First-principles data

With r2SCAN+D3(BJ), we obtain for ZrSn2Te6 (space group C2/m) (remark: doubtful: it relaxed to a cell whose proportions differ from the given one's by over 8%; without LO-TO splitting) a highest zone-center phonon frequency of 197 cm-1.

With PET-OMat-S (machine-learned potential), we obtain for Mo7Ir (space group I4/mmm) (remark: without LO-TO splitting) a highest zone-center phonon frequency of 244 cm-1.

With HSE06 hybrid DFT, we obtain for Os3As2 (space group P-3m1) (+3% shear strain between [0001] and [11-20]) a computed band gap of 0.00 eV.

Calculations on TlTeS (space group P1) with r2SCAN meta-GGA (remark: doubtful) yield a static dielectric constant of 22.9.

With HISS+SOC, we obtain for Au2GaSb (space group R3m) a volume of 21.0 Å³/atom.

With rVV10, we obtain for Hf3S4Te2 (space group C2/m) (-2% biaxial strain in the (100) plane) a lowest optical phonon at the zone centre (negative if imaginary) of 48.66 cm⁻¹.

Calculations on Cs2PtP2 (space group Cmcm) with DFT-LDA yield a hole mass (harmonic mean over directions) of 0.430 m_e, a shear modulus (Hill average) of 11.94 GPa, a Young's modulus (Hill average) of 31.17 GPa, a Poisson's ratio (Hill average) of 0.305 and a longitudinal speed of sound in a polycrystal of 2.684 km/s.

With r2SCAN meta-GGA, we obtain for Ag2HgGeS4 (space group I-42m) (biaxially strained by -1% in the (001) plane) an energy relative to the unstrained cell of 0.780 meV/atom and a mean in-plane stress, positive in tension of -0.545 GPa.

Measurements on unstrained SnS2 (P-3m1) find a highest zone-centre phonon of 339 cm⁻¹ (single crystal, room-temperature far-infrared reflectivity). Calculations on tin disulfide (SnS2) (space group R-3m) (+4.5% axial strain in the [1-100] direction) with r2SCAN+D3(BJ) (remark: without LO-TO splitting) yield a highest zone-center phonon frequency of 351 cm-1.

With r2SCAN meta-GGA, we obtain for In5GaP5As (space group P3m1) (biaxially strained by -2% in the (11-20) plane) a strain normal to the (11-20) plane of 1.470 %.

Calculations on Mg3Zn3S2Te4 (space group Cm) with r2SCAN meta-GGA (remark: doubtful) yield a hole mass (harmonic mean over directions) of 0.527 m_e.

With MGGAC, we obtain for In2Al2N3P (space group Pmm2) a computed band gap of 0.68 eV.

With r2SCAN meta-GGA, we obtain for Ge7C (space group Amm2) (biaxially strained by +1.6% in the (001) plane) (remark: without LO-TO splitting) a highest zone-center phonon frequency of 521 cm-1.

Calculations on TaZr2TiN2 (space group Amm2) with SevenNet-0 (machine-learned potential) yield a volume of 14.7 Å³/atom.

Calculations on Rh3Sn (space group I4/mmm) with DFT (PBEsol) yield a density of states within about 0.2 eV of the Fermi level of 1.288 states/eV per atom, a mean Fermi velocity of 2.080 10⁵ m/s, a Drude plasma energy (mean over directions) of 4.047 eV, a Drude plasma energy (in the basal plane) of 4.287 eV, a Drude plasma energy (along c) of 3.516 eV and a resistivity times mean free path, ρλ (mean over directions) of 8.649 10⁻¹⁶ Ω m².

With HSE06 hybrid DFT, we obtain for WH (space group P63/mmc) a lowest optical phonon at the zone centre (negative if imaginary) of 146.2 cm⁻¹.